Calculated properties

LaAs3O8 (space group Cm) / HSE06@PBE / calculated band gap E_g: 3.68 eV
SiO2 (space group Fddd), +1% biaxial strain in the (001) plane / PET-OMAD-S (machine-learned potential) / volume: 14.0 A^3/atom; vs measured: unstrained SiO2 (P3121): volume = 12.62 Å³/atom (diffraction)
Li8PbO6 (space group R-3) / WC / calculated band gap E_g: 2.54 eV
AgRh3Fe2O8 (space group R3m) / DFT-r2SCAN / magnetization M: 0.00 μB/atom